First-principles data

Crystal	Symmetry	Case	Method	Remark	Result	experimental value
hcp Ru	P63/mmc	at 1.5 GPa	GGA-PBEsol	-	atomic volume 13.2 Å³ per atom	Ru (P63/mmc) at ambient pressure: volume 13.55 Å³/atom (diffraction)
tetragonal AgRu₃	I4/mmm	-	AM05	-	density of states N(E) averaged over approximately EF ± 0.2 eV 1.268 states/eV per atom; Fermi-surface average of vF 3.726 10⁵ m/s	-
NaN3	R-3m	at 2.5 GPa	PBE0@PBE	-	calculated Eg^dir 6.477 eV	-
tetragonal BCa₃N₃	P4/mmm	-	GGA-PBEsol	-	elastic tensor component C33 156.1 GPa; elastic tensor component C44 7.46 GPa; Poisson's ratio from the Hill-averaged bulk and shear moduli 0.355	-
alpha-KHF2	I4/mcm	-	SCAN	doubtful	hole effective mass mh* harmonically averaged over directions 4.829 m0	-
tetragonal ordered PtGe₀.₅Si₀.₅	P4/mmm	-	GGA-PBE	-	density of states N(E) averaged over approximately EF ± 0.2 eV 0.493 states/eV per atom; Fermi-surface average of vF 6.638 10⁵ m/s	-
cubic RuTi	Pm3̄m	on the lattice of HfRu	GGA-PBEsol	-	bulk modulus 110 GPa	-
NbW2	P-3m1	-	DFT-LDA	-	density of states N(E) averaged over approximately EF ± 0.2 eV 0.450 states/eV per atom; Fermi-surface average of vF 8.063 10⁵ m/s	-